DFT results

| formula | space group | system | theory | V/N [Å3/atom] | expt. |
|---|---|---|---|---|---|
| monoclinic Ba2Au2Zn | C2/m | (001) biaxial strain, ε = +1.6% | PET-OMAD-S (machine-learned potential) | 30 | - |
| trigonal UCu2P2 | P-3m1 | (10-10) biaxial strain, ε = +0.75% | DFT-PBEsol | 16 | - |
| ZrCrN2 | P-6 | - | DFT-PBEsol | 11 | - |
| orthorhombic MgHg3Se4 | Fmm2 | - | DFT-PBEsol | 28 | - |
| monoclinic CoCu2Al4 | C2/m | - | DFT-PBEsol | 13 | - |
| tetragonal Mn3CoGa4 | P4/mmm | (110) biaxial strain, ε = +1% | DFT-PBEsol | 13 | - |
| rhombohedral Cd5Mg2Te7 | R3m | -0.8% [0001] uniaxial strain | DFT-PBEsol | 34 | - |
| trigonal In3NAs2 | P3m1 | pressure: 1 GPa | MACE-MPA-0 (machine-learned potential) | 24 | - |
| Sc6TeSe | Amm2 | +2% biaxial strain in the (001) plane | hybrid DFT (HSE06) | 23 | - |
| trigonal Cd3MgSSe3 | P3m1 | - | DFT (r2SCAN) | 27 | - |
| tetragonal ScTaP2 | P4/mmm | - | DFT-PBEsol | 17 | - |
| WRhNi2 | I4/mmm | -0.5% biaxial strain in the (100) plane | DFT-PBEsol | 12 | - |
| orthorhombic Bi2MoO6 | Aea2 | - | PET-OMat-S (machine-learned potential) | 15 | Bi2MoO6 (Pca21): volume = 13.62 Å³/atom (diffraction) |
| orthorhombic Ba2Bi2O5 | Ima2 | (001) biaxial strain, ε = -1.5% | DFT (r2SCAN) | 19 | - |
| trigonal Mg3Hg5S7Se | P3m1 | - | PET-OMat-S (machine-learned potential) | 26 | - |
| hexagonal BaPdP | P6_3/mmc | - | TM | 24 | - |